As measured, unstrained NaBF4 (Cmcm) has a volume of 12.11 Å³/atom (diffraction). According to PET-OMat-S (machine-learned potential), orthorhombic NaBF₄ (+1% isotropic strain within the (001) plane) has a volume per atom of 13 Å³/atom. According to DFT (PBE), Sr2SnPbO6 (P4/mmm) has a unit cell dimension a of 4.195 Å, a cell parameter along the c axis of 8.404 Å, a mass density of 6.705 g/cm3, an avg. NN distance rNN of 2.241 Å, a minimum first-shell coordination distance d_min of Sr of 2.917 Å and a distance from Sr to its farthest first-shell neighbor of 3.022 Å. At the PET-MAD-S 1.6 (machine-learned potential) level, tetragonal NbP (#109) (-1% isotropic strain within the (001) plane) shows a volume per atom of 16 Å³/atom. At the PET-OMat-S (machine-learned potential) level, rhombohedral Hf₅Al₂C₃ (#166) shows a lowest zone-center optical phonon frequency (negative if imaginary) of 44.35 cm^-1. At the DFT (PBE) level, Co2PtAl2 (I4/mmm) (on the lattice of Co2CuAl2) shows a net magnetization of 0.4 Bohr magnetons per atom. According to revPBE, hexagonal NbSiC₂ (#186) has an electronic DOS in a window of about ±0.2 eV centered on the Fermi energy of 0.450 states/eV per atom. At the DFT (PBEsol) level, orthorhombic HfGe₃O₈ (#65) (-2.4% isotropic strain within the (001) plane) shows a volume per atom of 10 Å³/atom. According to DFT (PBE), monoclinic ScInGaN₃ (#12) (remark: doubtful: it includes the strain energy of another functional's geometry) has a formation energy per atom of -0.4 eV per atom. At the DFT (PBEsol) level, trigonal HfNb₂Mo₃N₆ (#156) (uniaxially strained by +1.5% along [11̄00]) shows an electronic DOS in a window of about ±0.4 eV centered on the Fermi energy of 0.382 states/eV per atom, a strain-induced change in total energy of 2.835 meV/atom and a uniaxial stress (+ tensile, − compressive) of 6.077 GPa. At the DFT (PBE) level, tetragonal PbRuO₄ (#113) (-1% isotropic strain within the (100) plane) (remark: doubtful: the average over energy may be far from the value at the Fermi level itself, and can even change the other way) shows an electronic DOS in a window of about ±0.4 eV centered on the Fermi energy of 0.416 states/eV per atom. In the lab, Pt3Sn (cP4, Pm-3m) at ambient pressure shows a = 3.99 Å. At the DFT (PBE) level, Cu3Au-type Pt₃Sn (under an applied pressure of 2 GPa) shows a unit cell dimension a of 4.047 Å, a mass density of 17.63 g/cm3, an avg. NN distance rNN of 2.862 Å, a minimum first-shell coordination distance d_min of Pt of 2.862 Å, a distance from Pt to its farthest first-shell neighbor of 2.862 Å and a relative volume change of -0.975 %. According to SevenNet-l3i5 (machine-learned potential), cubic Cs₂NaNiF₆ (#225) has a volume per atom of 17 Å³/atom. According to SevenNet-l3i5+D3(BJ) (machine-learned potential), monoclinic SnSi₃O₈ (#5) has a formation energy per atom of -2.4 eV per atom. According to DFT (LDA), orthorhombic CoFe (#65) (remark: doubtful: it includes the strain energy of another functional's geometry) has a formation energy per atom of 0.0 eV per atom. According to DFT (LDA), orthorhombic Sn₂F₃I (#63) (under uniaxial strain of +1% in the [100] direction, other dimensions fixed) has a computed VBM–CBM gap of 2.2 eV. According to rigid-ion Morse (force field), rhombohedral CaZnO₂ (#160) has a lowest zone-center optical phonon frequency (negative if imaginary) of 72.81 cm^-1. According to DFT (LDA), cubic Ca₃AsI₃ (#221) has a C44 of 16.26 GPa, a Poisson's ratio (Hill) of 0.241, a longitudinal wave speed cL in a polycrystal of 4.002 km s⁻¹, a shear sound speed (polycrystalline) of 2.338 km s⁻¹ and a Debye temperature ΘD from the average sound velocity of 243.0 K. At the DFT (PBEsol) level, hexagonal Ba₂Ag₂PBi (#187) shows a G_Hill of 25.66 GPa, a Hill-averaged Young's modulus of 65.12 GPa, a C11 of 99.86 GPa, a C12 of 47.72 GPa, a C13 of 25.18 GPa and a C33 of 55.58 GPa. According to MACE-MPA-0 (machine-learned potential), trigonal RuPtNiSi₆ (#156) has a C44 of 23.16 GPa. At the DFT (PBE) level, BaZnOSe (Pm) (-1.5% biaxial strain in the (001) plane) shows a strain-induced change in total energy of 2.049 meV/atom and an avg. in-plane stress (+ = tension) of -0.958 GPa. According to DFT (PBE), monoclinic ZrNb₅ (#10) has a unit cell dimension a of 2.936 Å, a unit-cell parameter b of 4.668 Å, a cell parameter along the c axis of 8.225 Å, a mass density of 8.187 g/cm3, an avg. NN distance rNN of 2.838 Å and an angle β between the conventional lattice vectors a and c of 90.50 degrees. According to DFT (PBEsol), rhombohedral InAlO₃ (#167) (in the unit cell of YAlO₃) (remark: without LO-TO splitting) has a top zone-centre optical mode of 690 cm^-1. According to DFT (PBE), rhombohedral AsAlO₃ (#160) (under an applied pressure of 3 GPa) has a directionally averaged hole effective mass (harmonic mean) of 1.421 m_0. At the DFT (PBEsol) level, tetragonal Co₇PtPd₆ (#123) (under an applied pressure of 8 GPa) shows a net magnetization of 1.1 Bohr magnetons per atom.